Simulation summary

Formula	Symmetry	System	Functional	Remark	Result	experiment
GeSi15	Amm2	In substituting for Si (site 4 of 8), 1 in 30	GGA-PBE	doubtful	total spin moment ms of the cell 0.000 μB; largest single-site spin moment (m_max) 0.000 μB	-
ordered AlP0.5As0.5	R3m	-	WC	-	electron band mass 0.30 m0	-
YScInN3	P3m1	neutral Y vacancy, 24-atom cell	AM05	doubtful	total spin moment ms of the cell 0.309 μB; largest single-site spin moment (m_max) 0.086 μB	-
MnFe2Ni3	P2/m	-	PET-OMat-S (machine-learned potential)	-	frequency of the lowest Γ-point optical mode (negative values denote imaginary frequencies) 113.3 cm⁻¹	-
chalcopyrite CuTlSe2	-	(110) facet, slab thickness = 4.1 Å	HSE	-	E_vac − E_CBM 4.47 eV	-
L12 AuAg3	Pm-3m	(111) surface, 4.7 Å film	LDA (VWN)	-	calculated energy band gap 0.00 eV	-
SnTe	R-3m	atomically thin sheet, number of layers: 2	HSEsol	doubtful: the step to a band edge, which was taken from another method's bands, may not hold here	calculated energy band gap 0.38 eV	SnTe (ferroelectric distorted rock salt, 1 unit cell thick, Fm-3m): band gap 1.5 eV (few layers, film, 0.63 nm, (001) face, 4.7 K, scanning tunneling spectroscopy)
LaBi2FeO6	R3	neutral Bi-site vacancy (3-fold site), 30-atom supercell, elemental reference states	WC	doubtful: it includes the strain energy of another functional's geometry	E_f 3.23 eV	-
zinc blende CdTe	-	(110) facet, slab thickness = 11.4 Å	HSE	-	calculated smallest valence-to-conduction band gap at the same k-point 2.194 eV	bulk CdTe (sphalerite, F-43m): band gap 1.5 eV (at Γ)
CeSn3	-	(111) film, about 8 Å thick, with La for the outermost Ce	LDA	-	calculated energy band gap 0.00 eV	-
NbWMo2Te8	P-6m2	-	GGA-PBE	-	electronic DOS in a window of about ±0.4 eV centered on the Fermi energy 0.285 states/eV per atom	-
AgP2BiSe6	R-3	atomically thin sheet, number of layers: 2	HSE06@PBE	-	calculated energy band gap 2.31 eV	AgP2BiSe6 (R-3): band gap 1.6 eV (an indirect gap, at 20 K, by optical transmission, on a thin flake)
HfSn3S4Se2Te2	-	atomically thin sheet	GGA-PBE	-	E_form -0.50 eV/atom	-
AgGaSeS	I212121	-	GGA-PBEsol	-	calculated energy band gap 0.56 eV	AgGaSeS (alloy, I-42d): band gap 2.33 eV (nanostructure, UV-vis absorption edge extrapolation)
ordered InAs0.5Sb0.5	P3m1	-	PBEsol0	-	calculated energy band gap 0.69 eV	InAs0.5Sb0.5 (alloy, zinc blende, F-43m): band gap 0.11 eV (film, 5 K, magneto-infrared transmission)
PdAu	P-6m2	-	GGA-PBEsol	-	E_form -0.04 eV/atom	-